Calculated properties

crystal & symmetry & theory & result & experimental value \\
\hline
SrTlBr3 & Pnma & HSE06 with spin-orbit coupling & band gap with spin-orbit coupling in HSE06 4.30 eV; spin splitting at the valence edge in HSE06 0.000 meV; Rashba coefficient of the valence edge in HSE06 0.00 eV Å; spin splitting at the conduction edge in HSE06 0.000 meV; Rashba coefficient of the conduction edge in HSE06 0.00 eV Å; valley splitting of the valence edge in HSE06 0.000 meV & - \\
Ni2CaB & P6222 & GGA-PBE & formation energy -0.27 eV/atom & - \\
HfGeTe & P4/nmm & r²SCAN & shear modulus 33 GPa; Young's modulus 78 GPa & - \\
NbSn2ScO6 & Pc & r²SCAN+rVV10 & net magnetic moment 0.00 μB/atom & - \\
NbTl3S4 & I-43m & r²SCAN & density 6.00 g/cm³; energy above competing phases -54 meV/atom; cohesive energy 3.86 eV/atom & - \\
B2 RhHf & - & GGA-PBE & shear modulus 24.4 GPa; Young's modulus 70 GPa & - \\
RbGdRu4P4 & P4/mmm & r²SCAN & bulk modulus 82 GPa & - \\
EuLiAs & Pnma & r²SCAN & formation energy -1.21 eV/atom & - \\
YNaCl4 & P2/c & r²SCAN+rVV10 & density 2.64 g/cm³; energy above competing phases 9 meV/atom; cohesive energy 4.30 eV/atom & - \\
TiMnO4 & I41md & PBE+U & formation energy -2.51 eV/atom & - \\
ferroelectric orthorhombic zirconia & - & GGA-PBE & net magnetic moment 0.00 μB/atom & - \\
CrNi2H2 & C2/m & r²SCAN & density 7.26 g/cm³; energy above competing phases 58 meV/atom; cohesive energy 3.45 eV/atom; states at Fermi level 0.41 per eV per atom & - \\
FeSrBa3O5 & Cmcm & r²SCAN+U & density 5.58 g/cm³; energy above competing phases 73 meV/atom & - \\
Ga2MgTe4 & Pmn21 & r²SCAN+rVV10 & volume 31.7 Å³/atom & - \\
Hg6La2Ba & P6/mmm & r²SCAN & density 10.74 g/cm³; cohesive energy 1.97 eV/atom; states at Fermi level 0.67 per eV per atom & - \\
Au3AsSe3 & R3c & r²SCAN & electronic permittivity by r2SCAN 10.51 & - \\
Al2BaSe4 & Ama2 & r²SCAN+rVV10 & formation energy -1.50 eV/atom & - \\
AuPtFe & P4mm & r²SCAN & largest atomic moment 3.34 μB; magnetisation 0.92 T; size of the spin polarisation at Fermi level 46 %; lead of parallel spins over the best other order 10 meV per magnetic atom & - \\
Cu2CdSnTe4 & I-42m & r²SCAN+rVV10 & volume 29.7 Å³/atom & - \\
rubidium orthoborate & P63/m & GGA-PBE & computed band gap 1.35 eV & - \\
AlBaNaF6 & P42/mmc & r²SCAN & density 3.77 g/cm³; energy above competing phases 45 meV/atom; cohesive energy 5.13 eV/atom & - \\
In5AgSe8 & P-42m & r²SCAN & electronic permittivity by r2SCAN 7.12 & - \\
CdCl2-type nickel chloride & R-3m & HSE & computed least direct gap 4.34 eV & band gap 4.7 eV (single crystal, 100 K, photoconductivity) \\
Ca4P2O & I4/mmm & r²SCANh & computed band gap 2.14 eV & - \\